DFT results

We ran hybrid DFT (HSE06) on SrPb3S4 in Pm-3m, cubic and found that its calculated E_g is 0.90 eV.

When NaGe2N3 in C2/c, monoclinic is calculated with DFT (r2SCAN), the calculated smallest direct band-gap energy E_g,dir is 2.73 eV.

We ran r²SCAN+rVV10 on BiMn5Te8 in P3m1 and found that its E_f is -0.42 eV/atom.

When Rb2PtAs2 in P2_1/c, monoclinic is calculated with DFT (r2SCAN), the ρ is 4.32 g cm⁻³, the cohesive energy is 3.07 eV/atom and the DOS(E_F) is 0.525 per eV per atom.

We ran HSEsol on thallium(I) fluoride in Fm-3m, cubic and found that its magnetic moment per atom is 0.00 μ_B/atom.

We ran r²SCAN0 on α-boron trioxide in P3_121, trigonal and found that its calculated E_g is 9.90 eV. In the lab, B2O3 (P3121) shows a band gap of 9.0 eV (α, hexagonal).

When V(BF4)F in C2/c, monoclinic is calculated with r²SCAN+U, the ρ is 2.83 g cm⁻³.

When BaPdAs in P-6m2 is calculated with DFT (r2SCAN), the E_f is -1.07 eV/atom.

When Cr3Mn3BP2 in P-62m, hexagonal is calculated with DFT-PBE, the ρ is 6.53 g cm⁻³, the signed distance to the hull of all other phases (positive above) is 96 meV atom⁻¹, the cohesive energy is 4.52 eV/atom and the DOS(E_F) is 0.67 per eV per atom.

When A15 Nb3In is calculated with DFT-PBE, the mean atomic volume is 18.9 Å3/atom. Experiment gives Nb3In (Pm-3n) a volume of 18.64 Å³/atom (diffraction).

We ran DFT (r2SCAN) on Ca2IrH5 in I4mm and found that its magnetic moment per atom is 0.00 μ_B/atom.

We ran a learned potential, which relaxed it where DFT didn't on Ba4CuO5 in P2_1/m, monoclinic and found that its V (MLIP-relaxed) is 19.99 Å3/atom, its formation energy from geometry optimization with a machine learning interatomic potential alone is -2.344 eV/atom and its MLIP E_hull (MLIP-relaxed structure) is 157 meV atom⁻¹.

When BeSO4 in I-4 is calculated with DFT (r2SCAN), the bulk modulus B_0 is 36 GPa.

We ran DFT (r2SCAN) on Sc4Ge4B3 in R3m, rhombohedral and found that its magnetic moment per atom is 0.00 μ_B/atom.

When NiRuSb6 in C2/m, monoclinic is calculated with DFT (r2SCAN), the ρ is 7.52 g cm⁻³, the signed distance to the hull of all other phases (positive above) is -32 meV atom⁻¹, the cohesive energy is 3.49 eV/atom and the DOS(E_F) is 0.01 per eV per atom.

We ran hybrid DFT (HSE06) on cubic cesium tin bromide and found that its calculated smallest direct band-gap energy E_g,dir is 0.86 eV.

We ran DFT-PBE on Cs5GdS4 in P-42c, tetragonal and found that its E_f is -1.30 eV/atom.

We ran DFT (r2SCAN) on YTh2B6 in P6/mmm, hexagonal and found that its magnetic moment per atom is 0.00 μ_B/atom.

We ran DFT (r2SCAN) on Gd2Ni2Pb in Cmmm, orthorhombic and found that its bulk modulus B_0 is 78 GPa.

We ran DFT (r2SCAN) on Ba2ZnB6O12 in R-3, rhombohedral and found that its calculated smallest direct band-gap energy E_g,dir is 6.05 eV.

We ran r²SCAN+rVV10 on TeSe2 in C2 and found that its ρ is 5.49 g cm⁻³, its signed distance to the hull of all other phases (positive above) is -5 meV atom⁻¹ and its cohesive energy is 2.65 eV/atom.

When La6CoBi2 in P4/mnc is calculated with DFT (r2SCAN), the E_f is -0.56 eV/atom.

We ran optB86b-vdW on PdTeI4 in P21/c and found that its E_f is -0.08 eV/atom.

We ran DFT (r2SCAN) on MgFe4Al8 in I4/mmm and found that its ρ is 4.44 g cm⁻³, its signed distance to the hull of all other phases (positive above) is 35 meV atom⁻¹, its cohesive energy is 3.97 eV/atom and its DOS(E_F) is 0.17 per eV per atom.